{"compound": "PbSi₃C₄", "space_group": "No. 156", "method": "PBEsol+SOC", "electron effective mass [m_e]": 0.34}
{"compound": "Sn₂SSe", "space_group": "No. 31", "system": "under biaxial strain of +3% in the (010) plane", "method": "DFT-LDA", "electron effective mass [m_e]": 0.23}
{"compound": "Ca₆O₄SeS", "space_group": "No. 164", "method": "DFT (PBEsol)", "volume [Å³/atom]": 16.5}
{"compound": "β-Ti3Au", "space_group": "Pm-3n", "system": "+0.8% biaxial strain in the (001) plane", "method": "r2SCAN meta-GGA", "lowest optical phonon at the zone centre (negative if imaginary) [cm⁻¹]": 103.3}
{"compound": "PdCdIn₈ intermetallic", "space_group": "No. 21", "method": "DFT (PBEsol)", "calculated band gap [eV]": 0.00}
{"compound": "SrCdAsI", "space_group": "No. 25", "method": "SevenNet-l3i5+D3(BJ) (machine-learned potential)", "remark": "doubtful: it relaxed to a cell whose proportions differ from the given one's by over 8%", "lowest optical phonon at the zone centre (negative if imaginary) [cm⁻¹]": 24.68}
{"compound": "Mg2BeZn3Te6", "space_group": "P3m1", "method": "PET-MAD-S 1.6 (machine-learned potential)", "elastic constant C44 [GPa]": 16.39}
{"compound": "Ba₂Ti₂Fe₂As₄O", "space_group": "No. 139", "method": "PET-MAD-S 1.6 (machine-learned potential)", "volume [Å³/atom]": 19.9, "experiment": "volume = 20.16 Å³/atom (298 K, diffraction)"}